Calculated properties

trigonal LaGd2Au2In in P-3m1, trigonal by DFT-r2SCAN => average volume per atom 25.9 Å^3/atom
monoclinic Y(OH)Se in P21/m, monoclinic, no spin by r²SCAN+rVV10 => theoretical density 4.64 g/cm^3, cohesive energy Ec 5.27 eV atom⁻¹
trigonal NaIrS2 in P-3m1, trigonal by DFT-HSE06 => calculated energy gap 2.22 eV
trigonal MnScZrF9 in P3m1, trigonal, species: H2O by DFT-r2SCAN => energy released on H2O uptake 0.70 eV per molecule, H2O uptake by weight in the first reaction step 14.9 %
trigonal RbNi2AlO6 in P-31m, trigonal, no spin by r²SCAN+rVV10 => average volume per atom 13.4 Å^3/atom
cubic Li3P in Fm-3m, cubic by DFT-HSE06 => calculated energy gap 2.15 eV
rhombohedral K2Ni2(SeO3)3 in R3m, rhombohedral by DFT-r2SCAN => heat of formation -1.24 eV atom⁻¹
tetragonal NaLiReAl in P4/nmm, tetragonal, no spin by DFT-r2SCAN => K0 43 GPa
hexagonal Na3VO4 in P63mc, hexagonal by DFT-r2SCAN => net spin moment 0.00 μB/atom
tetragonal TlFeO2 in I-42d, tetragonal by DFT-r2SCAN => calculated energy gap 2.24 eV
hexagonal Na3Sr3VAs4 in P63mc, hexagonal by DFT-r2SCAN => maximum on-site magnetic moment 1.78 μ_B, saturation magnetization 0.08 T, magnetic energy difference ΔE = E_other − EFM (lowest-energy other order) 3.7 meV per magnetic atom
trigonal RhTeCl in P3m1, trigonal by r²SCAN+rVV10 => heat of formation -0.70 eV atom⁻¹
cubic Fe3As in Fm-3m, cubic by DFT-r2SCAN (remark: the magnetic order is undecided) => net spin moment 1.86 μB/atom
orthorhombic Li2SnS3 in Cmc21, orthorhombic by DFT-PBE => heat of formation -0.91 eV atom⁻¹
tetragonal Cr2ReO6 in P42/mnm, tetragonal by r²SCAN+rVV10 => maximum on-site magnetic moment 2.37 μ_B, saturation magnetization 0.89 T, magnetic energy difference ΔE = E_other − EFM (lowest-energy other order) 3 meV per magnetic atom; vs experiment: ordered moment = 1.63 μB (for Cr, 2 K, neutron powder diffraction)
tetragonal ZnMn4S5 in I-4m2, tetragonal by r²SCAN+rVV10 => calculated energy gap 2.15 eV
orthorhombic MgB4 in Pnma, orthorhombic by DFT-r2SCAN => theoretical density 2.52 g/cm^3, cohesive energy Ec 5.47 eV atom⁻¹; vs experiment: density = 2.495 g/cm³ (pycnometry)
cubic TaFeCo2 in Fm-3m, cubic by DFT-r2SCAN => maximum on-site magnetic moment 3.24 μ_B, saturation magnetization 1.42 T, abs(P(EF)) 5 %, magnetic energy difference ΔE = E_other − EFM (lowest-energy other order) 80 meV per magnetic atom
orthorhombic TlCu2NbS4 in Ama2, orthorhombic by DFT-HSE06 => calculated energy gap 2.35 eV
tetragonal MnCo in I41/amd, tetragonal by DFT-PBE => average volume per atom 11.0 Å^3/atom
hexagonal SiO2 in P63/mmc, hexagonal, no spin by r²SCAN+U => average volume per atom 33.2 Å^3/atom; vs experiment: SiO2 (P3221): volume = 13.03 Å³/atom (diffraction)
monoclinic Y2Mg4Ga2Si in Pm, monoclinic by DFT-r2SCAN => average volume per atom 21.4 Å^3/atom
orthorhombic LiTlO2 in Pna21, orthorhombic by DFT-PBE => net spin moment 0.00 μB/atom
orthorhombic LaRhS3 in Pnma, orthorhombic by DFT-HSE06 => average volume per atom 19.3 Å^3/atom